First-principles data

formula & symmetry & case & method & remark & result & lab value \\
\hline
hexagonal C$_2$SiTa & P6$_3$mc & - & rSCAN & - & N(E) within ~0.2 eV of E$_F$ 0.317 states/eV per atom & - \\
hexagonal Ni$_2$Si$_3$Sm & P6/mmm & - & PET-OMat-S (machine-learned potential) & - & lowest optical-branch frequency at the BZ center (negative for an imaginary mode) 125.7 cm⁻¹ & - \\
TaMoN2 & P3m1 & - & PBE & - & N(E) within ~0.2 eV of E$_F$ 0.329 states/eV per atom & - \\
monoclinic MoO$_4$Rb$_2$ & C2/m & +2.25% uniaxial strain along [100] & PBEsol & - & average volume per atom 20 Å^3/atom & unstrained MoO4Rb2 (C2/m): volume = 20.24 Å³/atom (diffraction) \\
L12 CoNi$_3$ & - & - & MS2 & - & magnetic moment 1.0 μB per atom & CoNi3 (Fm-3m): saturation moment per atom = 0.9 μB (extrapolated to 0 K and infinite field, magnetic induction) \\
ordered TiTe$_{1.5}$S$_{0.5}$ & - & two-dimensional crystal, +1.5% biaxial strain in its plane & r2SCAN & - & N(E) within ~0.2 eV of E$_F$ 0.378 states/eV per atom & - \\
monoclinic Cu$_4$Ni & C2/m & +0.5% biaxial strain in the (100) plane & LDA & - & N(E) within ~0.2 eV of E$_F$ 0.431 states/eV per atom; energy relative to the unstrained structure 0.440 meV atom⁻¹; average in-plane stress (σ$_{xx}$ + σ$_{yy}$)/2 (tensile > 0) 1.435 GPa & - \\
trigonal GeSb$_4$Te$_7$ & - & -0.8% biaxial strain in the (0001) plane & rVV10 & without LO-TO splitting & highest-frequency Γ mode without LO–TO splitting 161 cm⁻¹ & - \\
monoclinic ordered Sn$_{0.25}$Ge$_{0.25}$Si$_{0.5}$O$_2$ & C2 & - & HSE06@PBE & - & computed minimum direct band gap 5.132 eV & - \\
rhombohedral BBe$_2$Cl$_2$KO$_3$ & R32 & - & LDA & - & m$_h$* (harmonic average over directions) 1.964 m_e & - \\
Ag2NiSn & F-43m & on the lattice of Cu2NiSn & r2SCAN & - & computed energy band gap 0.0 eV & - \\
Hf3NbN4 & R-3m & -3% biaxial strain in the (0001) plane, other dimensions held & PBE & doubtful & N(E) within ~0.2 eV of E$_F$ 0.337 states/eV per atom; energy relative to the unstrained structure 44.18 meV atom⁻¹ & - \\
marcasite-type OsP$_2$ & - & -1% uniaxial strain along [100] & r2SCAN & without LO-TO splitting & highest-frequency Γ mode without LO–TO splitting 541 cm⁻¹ & - \\
InGaZnO4 & R3m & -1.5% biaxial strain in the (0001) plane & r2SCAN & - & m$_h$* (harmonic average over directions) 1.169 m_e & - \\
MnP-type NiSi & - & - & PBE & - & average volume per atom 12 Å^3/atom & volume = 12.15 Å³/atom (diffraction) \\
tetragonal MgNaSb & P4/nmm & - & PBE & - & average volume per atom 28 Å^3/atom & volume = 27.57 Å³/atom (diffraction) \\
hexagonal B$_4$N$_3$P & P$\bar{6}$m2 & - & r²SCAN+D3(BJ) & - & unit-cell parameter a 2.714 Å; cell length c 13.42 Å; calculated density 2.255 g/cm3; average nearest-neighbour interatomic distance 1.567 Å & - \\
InGaSe2 & P63mc & -0.5% biaxial strain in the (0001) plane & PBE+D3(BJ) & - & lowest optical-branch frequency at the BZ center (negative for an imaginary mode) 18.10 cm⁻¹ & - \\
CuPt-ordered In2PAs & R3m & +1% biaxial strain in the (0001) plane & PBE & - & average volume per atom 29 Å^3/atom & - \\
trigonal ordered CdS$_{0.25}$Se$_{0.25}$Te$_{0.5}$ & P3m1 & P3m1 order with 10% unlike pairs & PBE & - & ΔE$_f$ -0.5 eV atom⁻¹ & - \\
demicheleite-(Br) (BiBrS) & - & +1% biaxial strain in the (010) plane & PBE+D3(BJ) & - & computed minimum direct band gap 1.999 eV & BiBrS (Pnma): smallest direct gap = 2.03 eV (film, photothermal deflection spectroscopy) \\
hexagonal ordered W$_{0.125}$Mo$_{0.875}$N & P$\bar{6}$m2 & +0.5% uniaxial strain along [0001] & PBEsol & - & computed energy band gap 0.0 eV & - \\
WMo3S4Se4 & Pm & -3% biaxial strain in the (001) plane & HSE06@PBE & - & computed energy band gap 1.3 eV & - \\
tetragonal InLiSe & P4/mmm & - & PBE & doubtful & average v$_F$ 6.968 10⁵ m/s & - \\